La2RhN3 (space group Immm) was studied in r2SCAN+rVV10, where its formation energy per atom equals -1.16 eV/atom.

Li13Mg8Cu15Sb4 (space group P-3m1) (no spin) was studied in DFT-r2SCAN, where its formation energy per atom equals -0.31 eV/atom.

Within DFT-r2SCAN, SrPb2F6 (space group P-3m1) is found to have a formation energy per atom of -3.12 eV/atom.

SrRh4Ga6 (space group P-6m2) was studied in DFT-r2SCAN, where its formation energy per atom equals -0.59 eV/atom.

Ta2Ni2H3 (space group Cm) was studied in DFT-r2SCAN, where its formation energy per atom equals -0.17 eV/atom.

In experiments on LiFeO2 (cubic, Fm-3m), the formation enthalpy is -769 kJ/mol (298 K). γ-lithium iron(III) oxide was studied in DFT-r2SCAN, where its formation energy per atom equals -1.91 eV/atom.

Within DFT-r2SCAN, Na3Hg5Sb (space group P6_3/mcm) is found to have a formation energy per atom of -0.24 eV/atom.

LiGaF3 (space group P-31m) was studied in DFT-r2SCAN, where its formation energy per atom equals -2.82 eV/atom.

Experimentally, ScOCl (Pmmn) has a formation enthalpy of -957.3 kJ/mol (298 K). scandium oxychloride (ScOCl) (space group R-3m) was studied in r2SCAN+rVV10, where its formation energy per atom equals -3.35 eV/atom.

Within DFT-r2SCAN, Tl7PtSe8 (space group Fm-3m) is found to have a formation energy per atom of -0.32 eV/atom.

Tl2Ca2O3 (space group R-3m) was studied in DFT-HSE06, where its formation energy per atom equals -1.93 eV/atom.

LuGaF6 (space group P2_1/c) was studied in DFT-r2SCAN, where its formation energy per atom equals -3.62 eV/atom.

Within DFT-r2SCAN, Hg3ZnS2Cl4 (space group P6_3mc) is found to have a formation energy per atom of -0.79 eV/atom.

Experiment gives ZnSnAs2 (I-42d) a formation enthalpy of -58.6 kJ/mol. Within DFT-r2SCAN, chalcopyrite zinc tin arsenide is found to have a formation energy per atom of -0.26 eV/atom.

Y2(CN2)3 (space group C2/m) was studied in DFT-r2SCAN, where its formation energy per atom equals -0.94 eV/atom.

Li2BeB (space group P2_1/m) was studied in DFT-r2SCAN, where its formation energy per atom equals -0.09 eV/atom.

Measurements on KSH (R-3m) find a formation enthalpy of -63.31 kcal/mol. potassium hydrogen sulfide (KSH) (space group R3m) was studied in r2SCAN+rVV10, where its formation energy per atom equals -0.92 eV/atom.

Within DFT-r2SCAN, Sr3PbS4 (space group P4/mmm) is found to have a formation energy per atom of -2.02 eV/atom.

Within DFT-r2SCAN, UTaB4 (space group P6/mmm) is found to have a formation energy per atom of -0.78 eV/atom.

Sr2LaAlO5 (space group Pna21) was studied in DFT-r2SCAN, where its formation energy per atom equals -3.33 eV/atom.

Within optB86b-vdW, PbGaCl3 (space group R3c) is found to have a formation energy per atom of -1.11 eV/atom.

Within r2SCAN+rVV10, Zr2CBi2 (space group P-3m1) is found to have a formation energy per atom of -0.68 eV/atom.

Cs2LiGaF6 (space group R3m) was studied in DFT-r2SCAN, where its formation energy per atom equals -3.03 eV/atom.

CaNbB4 (space group P6/mmm) was studied in DFT-PBEsol, where its formation energy per atom equals -0.53 eV/atom.

Within r2SCAN+rVV10, GeClF (space group P212121) is found to have a formation energy per atom of -1.58 eV/atom.

Within r2SCAN+rVV10, CaLa4ON4 (space group R3m) is found to have a formation energy per atom of -1.89 eV/atom.

BiTaOF6 (space group P2_1/m) was studied in DFT-r2SCAN, where its formation energy per atom equals -3.03 eV/atom.

LuCo(BO3)2 (space group R-3) was studied in DFT-r2SCAN, where its formation energy per atom equals -2.60 eV/atom.

Within r2SCAN+rVV10, Ag2Hg5Al4Se12 (space group P2_1) is found to have a formation energy per atom of -0.56 eV/atom.

Within DFT-r2SCAN, LiCa2Al3 (space group R-3m) is found to have a formation energy per atom of -0.27 eV/atom.

Within DFT-r2SCAN, G-lanthanum disilicate (space group P2_1/c) is found to have a formation energy per atom of -3.48 eV/atom.

As measured, MgPt (P213) has a formation enthalpy of -157 kJ/mol (give or take 0.022, at 298 K, by solution calorimetry). MgPt (space group P4/mmm) was studied in DFT-r2SCAN, where its formation energy per atom equals -0.91 eV/atom.